Relaxed structures from a DFT study of interstitial Li in ZnS (F-43m)

They can include metastable forms and reference structures, such as a clean host or a free molecule. Learned potentials proposed many of the starting structures, and made any amorphous part.

A periodic cell (LiS27Zn27, charge +1), relaxed in r2SCAN:
55
Lattice="-8.0852 0 8.0852 0 8.0852 8.0852 -8.0852 8.0852 0" pbc="T T T"
Zn -0.035 0.037 0.036
Zn -2.67 2.671 0.029
Zn -5.393 5.392 0.097
Zn -2.662 0.036 2.662
Zn -5.387 2.705 2.705
Zn -0.031 2.667 2.669
Zn -8.08 5.396 2.706
Zn -2.703 5.387 2.705
Zn -5.396 8.079 2.706
S -4.044 4.04 4.048
S -6.737 6.731 4.049
S -9.433 9.427 4.056
Zn -5.389 0.098 5.391
Zn -8.078 2.704 5.398
Zn -2.702 2.704 5.388
Zn -10.69 5.391 5.392
Zn -5.391 5.391 5.391
Zn -0.097 5.393 5.397
Zn -8.079 8.08 5.388
Zn -2.705 8.08 5.397
Zn -5.394 10.691 5.393
S -6.735 4.042 6.739
S -4.045 6.73 6.739
S -9.422 6.744 6.752
S -12.114 9.44 6.754
S -6.749 9.416 6.752
S -9.446 12.113 6.754
Zn -5.397 2.703 8.08
Zn -8.08 5.386 8.08
Zn -2.705 5.397 8.083
Zn -10.775 8.09 8.092
Zn -5.386 8.079 8.081
Zn -8.091 10.778 8.09
S -9.434 4.048 9.437
S -12.116 6.745 9.448
S -6.751 6.743 9.424
S -14.812 9.428 9.438
S -9.434 9.43 9.435
S -4.053 9.43 9.435
S -12.119 12.111 9.425
S -6.751 12.111 9.446
S -9.432 14.808 9.436
Zn -5.392 5.391 10.691
Zn -8.092 8.091 10.776
Zn -10.778 10.778 10.779
S -9.445 6.745 12.119
S -12.119 9.418 12.121
S -6.751 9.439 12.117
S -14.827 12.118 12.128
S -9.423 12.111 12.121
S -12.124 14.821 12.128
Li -13.482 13.496 13.474
S -9.436 9.429 14.815
S -12.126 12.117 14.829
S -14.828 14.82 14.833

A periodic cell (LiS64Zn64, charge +1), relaxed in r2SCAN:
129
Lattice="-10.7802 0 10.7802 0 10.7802 10.7802 -10.7802 10.7802 0" pbc="T T T"
Zn -0.038 0.038 0.038
Zn -2.696 2.696 0.009
Zn -5.356 5.357 0.034
Zn -8.086 8.086 0.108
Zn -2.695 0.009 2.695
Zn -5.382 2.696 2.695
Zn -0.008 2.696 2.696
Zn -8.077 5.385 2.709
Zn -2.695 5.382 2.695
Zn -10.785 8.093 2.71
Zn -5.384 8.078 2.71
Zn -8.092 10.787 2.71
S -4.042 4.04 4.043
S -6.736 6.735 4.045
S -9.434 9.432 4.045
S -12.127 12.126 4.044
Zn -5.353 0.038 5.353
Zn -8.078 2.71 5.384
Zn -2.695 2.695 5.382
Zn -10.778 5.394 5.393
Zn -5.389 5.39 5.389
Zn -0.035 5.356 5.356
Zn -13.462 8.093 5.386
Zn -8.085 8.086 5.393
Zn -2.71 8.078 5.384
Zn -10.781 10.782 5.39
Zn -5.394 10.779 5.394
Zn -8.093 13.462 5.386
S -6.736 4.043 6.737
S -9.432 6.736 6.738
S -4.044 6.735 6.738
S -12.126 9.431 6.737
S -6.737 9.431 6.738
S -14.821 12.127 6.74
S -9.434 12.124 6.738
S -12.129 14.82 6.739
Zn -8.085 0.111 8.085
Zn -10.786 2.71 8.093
Zn -5.384 2.71 8.078
Zn -13.461 5.384 8.094
Zn -8.085 5.394 8.085
Zn -2.709 5.385 8.078
Zn -16.063 8.085 8.086
Zn -10.777 8.086 8.085
Zn -5.394 8.086 8.086
Zn -0.108 8.086 8.087
Zn -13.461 10.787 8.078
Zn -8.085 10.777 8.085
Zn -2.71 10.787 8.093
Zn -10.786 13.462 8.078
Zn -5.385 13.462 8.093
Zn -8.086 16.065 8.086
S -9.434 4.043 9.435
S -12.126 6.735 9.434
S -6.737 6.736 9.433
S -14.807 9.442 9.445
S -9.432 9.431 9.433
S -4.045 9.432 9.434
S -17.505 12.14 9.446
S -12.126 12.126 9.432
S -6.737 12.124 9.434
S -14.823 14.822 9.432
S -9.443 14.806 9.445
S -12.142 17.505 9.445
Zn -8.093 2.71 10.787
Zn -10.782 5.39 10.782
Zn -5.392 5.394 10.779
Zn -13.461 8.078 10.787
Zn -8.085 8.086 10.777
Zn -2.71 8.094 10.786
Zn -16.161 10.788 10.789
Zn -10.777 10.779 10.777
Zn -5.39 10.781 10.781
Zn -13.475 13.476 10.778
Zn -8.077 13.461 10.786
Zn -10.788 16.162 10.788
S -12.128 4.04 12.129
S -14.821 6.737 12.13
S -9.434 6.735 12.126
S -17.505 9.443 12.143
S -12.127 9.43 12.127
S -6.737 9.432 12.127
S -20.211 12.127 12.13
S -14.818 12.13 12.133
S -9.431 12.126 12.127
S -4.043 12.126 12.128
S -17.519 14.822 12.128
S -12.132 14.818 12.133
S -6.739 14.82 12.129
S -14.823 17.519 12.128
S -9.444 17.504 12.142
S -12.129 20.209 12.13
Zn -8.094 5.384 13.461
Zn -10.787 8.078 13.461
Zn -5.385 8.093 13.462
Zn -13.475 10.778 13.476
Zn -8.078 10.787 13.461
Zn -16.173 13.476 13.476
Zn -10.778 13.476 13.475
Zn -13.476 16.174 13.476
S -12.129 6.737 14.822
S -14.824 9.431 14.824
S -9.445 9.442 14.808
S -17.519 12.126 14.825
S -12.132 12.13 14.82
S -6.739 12.128 14.822
S -20.211 14.82 14.823
S -14.819 14.818 14.82
S -9.431 14.822 14.824
S -17.507 17.504 14.809
S -12.127 17.519 14.824
S -14.821 20.21 14.822
Zn -8.085 8.085 16.062
Zn -10.789 10.788 16.162
Zn -13.476 13.476 16.173
Zn -16.163 16.163 16.163
S -12.143 9.442 17.506
S -14.824 12.126 17.52
S -9.445 12.14 17.506
S -17.506 14.807 17.507
S -12.127 14.822 17.519
S -20.214 17.515 17.518
S -14.809 17.504 17.508
S -17.516 20.212 17.517
Li -18.868 18.878 18.863
S -12.13 12.128 20.212
S -14.822 14.82 20.212
S -17.518 17.515 20.214
S -20.214 20.213 20.216

A periodic cell (LiS27Zn27, charge +1), relaxed in r2SCAN:
55
Lattice="-8.0852 0 8.0852 0 8.0852 8.0852 -8.0852 8.0852 0" pbc="T T T"
Li -4.066 4.04 1.314
Zn -5.413 8.073 2.693
Zn -8.101 10.76 2.693
S -4.06 4.02 3.995
S -6.752 6.721 4.034
S -9.445 9.411 4.035
Zn -2.704 2.673 5.376
Zn -5.415 5.383 5.378
Zn -8.099 8.073 5.382
Zn -2.749 8.07 5.379
Zn -5.41 10.762 5.387
Zn -8.106 13.415 5.376
S -6.747 4.022 6.733
S -9.444 6.719 6.729
S -4.059 6.712 6.73
S -12.14 9.414 6.729
S -6.751 9.413 6.727
S -9.454 12.103 6.731
Zn -5.398 2.685 8.08
Zn -8.097 5.384 8.067
Zn -2.714 5.374 8.08
Zn -10.786 8.071 8.066
Zn -5.409 8.072 8.066
Zn -8.098 10.76 8.066
Zn -8.102 16.16 8.11
S -9.479 4.023 9.423
S -12.145 6.683 9.42
S -6.745 6.711 9.421
S -14.833 9.417 9.424
S -9.451 9.416 9.418
S -4.05 9.444 9.419
S -12.14 12.107 9.425
S -6.72 12.109 9.419
S -9.45 14.8 9.424
Zn -8.102 8.067 10.728
Zn -5.398 5.373 10.77
Zn -10.797 10.768 10.769
Zn -8.098 13.473 10.778
Zn -10.784 16.159 10.777
Zn -10.705 5.473 10.872
Zn -5.502 10.665 10.853
S -12.147 9.417 12.116
S -14.831 12.102 12.115
S -9.45 12.111 12.111
S -12.132 14.797 12.114
S -9.403 6.76 12.162
S -6.793 9.369 12.151
Zn -8.096 10.802 13.459
Zn -10.781 13.471 13.467
Zn -13.447 16.16 13.453
S -9.403 9.369 14.766
S -14.892 14.853 14.755
S -12.14 12.108 14.852
Zn -10.687 10.67 16.062
Zn -13.598 13.572 16.053

A periodic cell (LiS27Zn27, charge +1), relaxed in HSE06:
55
Lattice="-8.0852 0 8.0852 0 8.0852 8.0852 -8.0852 8.0852 0" pbc="T T T"
Zn -0.028 0.027 0.029
Zn -2.677 2.677 0.022
Zn -5.394 5.393 0.101
Zn -2.67 0.03 2.673
Zn -5.385 2.701 2.702
Zn -0.024 2.677 2.675
Zn -8.082 5.398 2.703
Zn -2.702 5.384 2.704
Zn -5.397 8.081 2.703
S -4.046 4.038 4.047
S -6.736 6.731 4.046
S -9.43 9.428 4.051
Zn -5.389 0.104 5.391
Zn -8.083 2.702 5.398
Zn -2.702 2.703 5.386
Zn -10.684 5.391 5.392
Zn -5.392 5.392 5.394
Zn -0.102 5.394 5.395
Zn -8.08 8.079 5.387
Zn -2.702 8.083 5.399
Zn -5.392 10.687 5.393
S -6.738 4.035 6.74
S -4.043 6.733 6.741
S -9.423 6.743 6.754
S -12.117 9.44 6.753
S -6.75 9.418 6.75
S -9.443 12.11 6.751
Zn -5.397 2.703 8.084
Zn -8.079 5.385 8.081
Zn -2.702 5.397 8.081
Zn -10.777 8.091 8.093
Zn -5.387 8.082 8.08
Zn -8.09 10.777 8.093
S -9.433 4.042 9.434
S -12.117 6.742 9.448
S -6.75 6.745 9.424
S -14.822 9.428 9.437
S -9.434 9.428 9.436
S -4.047 9.427 9.434
S -12.116 12.114 9.426
S -6.748 12.113 9.449
S -9.435 14.816 9.437
Zn -5.393 5.39 10.685
Zn -8.092 8.093 10.778
Zn -10.778 10.776 10.779
S -9.446 6.745 12.119
S -12.119 9.416 12.121
S -6.75 9.441 12.12
S -14.818 12.128 12.141
S -9.423 12.113 12.119
S -12.134 14.809 12.136
Li -13.481 13.494 13.474
S -9.434 9.428 14.824
S -12.136 12.13 14.82
S -14.817 14.812 14.82

A periodic cell (LiS27Zn27, net moment 1 μB), relaxed in HSE06:
55
Lattice="-8.0852 0 8.0852 0 8.0852 8.0852 -8.0852 8.0852 0" pbc="T T T"
Zn -0.026 0.024 0.028
Zn -2.682 2.681 0.017
Zn -5.395 5.394 0.098
Zn -2.671 0.026 2.675
Zn -5.386 2.7 2.701
Zn -0.019 2.68 2.681
Zn -8.084 5.399 2.701
Zn -2.701 5.384 2.703
Zn -5.399 8.084 2.7
S -4.046 4.038 4.047
S -6.736 6.731 4.046
S -9.431 9.431 4.049
Zn -5.389 0.092 5.391
Zn -8.084 2.701 5.397
Zn -2.701 2.701 5.387
Zn -10.687 5.392 5.391
Zn -5.392 5.392 5.394
Zn -0.098 5.395 5.397
Zn -8.083 8.081 5.386
Zn -2.7 8.085 5.4
Zn -5.392 10.685 5.393
S -6.738 4.035 6.74
S -4.043 6.734 6.74
S -9.421 6.744 6.755
S -12.12 9.442 6.751
S -6.753 9.414 6.753
S -9.446 12.11 6.752
Zn -5.396 2.702 8.085
Zn -8.08 5.385 8.082
Zn -2.7 5.398 8.084
Zn -10.781 8.092 8.09
Zn -5.386 8.084 8.082
Zn -8.091 10.779 8.093
S -9.433 4.04 9.434
S -6.751 6.746 9.422
S -14.823 9.431 9.437
S -9.433 9.425 9.437
S -4.045 9.429 9.434
S -12.116 12.113 9.424
S -9.435 14.816 9.437
S -12.116 6.744 9.451
S -6.749 12.112 9.451
Zn -5.392 5.391 10.689
Zn -8.088 8.092 10.782
Zn -10.778 10.778 10.778
S -9.448 6.746 12.119
S -12.116 9.413 12.118
S -6.747 9.442 12.122
S -14.816 12.127 12.143
S -9.42 12.112 12.118
S -12.129 14.808 12.132
Li -13.481 13.496 13.474
S -9.434 9.431 14.826
S -12.14 12.13 14.816
S -14.822 14.811 14.825

A periodic cell (LiS27Zn27, charge +1), relaxed in DD-RSH-CAM:
55
Lattice="-8.0852 0 8.0852 0 8.0852 8.0852 -8.0852 8.0852 0" pbc="T T T"
Zn -0.022 0.021 0.023
Zn -2.682 2.681 0.017
Zn -5.394 5.393 0.105
Zn -2.676 0.023 2.679
Zn -5.385 2.7 2.702
Zn -0.019 2.681 2.681
Zn -8.082 5.398 2.703
Zn -2.701 5.383 2.703
Zn -5.398 8.081 2.702
S -4.046 4.039 4.046
S -6.736 6.732 4.046
S -9.43 9.429 4.049
Zn -5.389 0.107 5.391
Zn -8.084 2.701 5.398
Zn -2.702 2.701 5.386
Zn -10.681 5.391 5.392
Zn -5.392 5.391 5.394
Zn -0.105 5.394 5.395
Zn -8.08 8.078 5.387
Zn -2.702 8.082 5.399
Zn -5.391 10.683 5.393
S -6.738 4.036 6.74
S -4.043 6.734 6.741
S -9.422 6.745 6.755
S -12.115 9.442 6.755
S -6.752 9.417 6.752
S -9.445 12.109 6.753
Zn -5.398 2.702 8.085
Zn -8.08 5.384 8.082
Zn -2.701 5.397 8.082
Zn -10.776 8.091 8.094
Zn -5.386 8.081 8.081
Zn -8.091 10.776 8.094
S -9.433 4.041 9.434
S -12.115 6.745 9.449
S -6.752 6.748 9.423
S -14.823 9.429 9.437
S -9.434 9.429 9.436
S -4.045 9.427 9.434
S -12.115 12.112 9.425
S -6.75 12.112 9.45
S -9.435 14.818 9.437
Zn -5.393 5.39 10.681
Zn -8.092 8.093 10.777
Zn -10.777 10.775 10.778
S -9.447 6.748 12.117
S -12.117 9.416 12.119
S -6.752 9.443 12.118
S -14.812 12.135 12.147
S -9.422 12.112 12.117
S -12.141 14.803 12.143
Li -13.481 13.494 13.474
S -9.434 9.429 14.826
S -12.143 12.137 14.814
S -14.811 14.807 14.813

A periodic cell (LiS27Zn27, net moment 1 μB), relaxed in DD-RSH-CAM:
55
Lattice="-8.0852 0 8.0852 0 8.0852 8.0852 -8.0852 8.0852 0" pbc="T T T"
Zn -0.02 0.018 0.022
Zn -2.688 2.686 0.012
Zn -5.395 5.394 0.101
Zn -2.677 0.019 2.68
Zn -5.385 2.699 2.701
Zn -0.013 2.684 2.687
Zn -8.084 5.399 2.701
Zn -2.7 5.383 2.703
Zn -5.4 8.084 2.7
S -4.046 4.039 4.047
S -6.736 6.732 4.046
S -9.431 9.432 4.047
Zn -5.389 0.094 5.391
Zn -8.084 2.7 5.398
Zn -2.701 2.7 5.387
Zn -10.684 5.392 5.391
Zn -5.392 5.391 5.394
Zn -0.101 5.395 5.396
Zn -8.083 8.081 5.385
Zn -2.7 8.084 5.401
Zn -5.392 10.68 5.393
S -6.738 4.036 6.74
S -4.044 6.734 6.74
S -9.419 6.746 6.757
S -12.118 9.444 6.752
S -6.755 9.413 6.756
S -9.448 12.109 6.754
Zn -5.397 2.7 8.085
Zn -8.081 5.383 8.082
Zn -2.7 5.398 8.084
Zn -10.78 8.092 8.09
Zn -5.385 8.084 8.083
Zn -8.092 10.777 8.094
S -9.433 4.039 9.434
S -6.753 6.748 9.42
S -14.825 9.432 9.436
S -9.433 9.425 9.437
S -4.043 9.43 9.434
S -12.114 12.112 9.423
S -9.435 14.818 9.437
S -12.114 6.746 9.452
S -6.751 12.111 9.452
Zn -5.392 5.391 10.686
Zn -8.088 8.092 10.782
Zn -10.777 10.776 10.778
S -9.449 6.748 12.116
S -12.114 9.412 12.116
S -6.749 9.444 12.121
S -14.81 12.134 12.15
S -9.419 12.111 12.116
S -12.135 14.803 12.137
Li -13.481 13.495 13.474
S -9.434 9.432 14.828
S -12.146 12.137 14.81
S -14.816 14.806 14.819
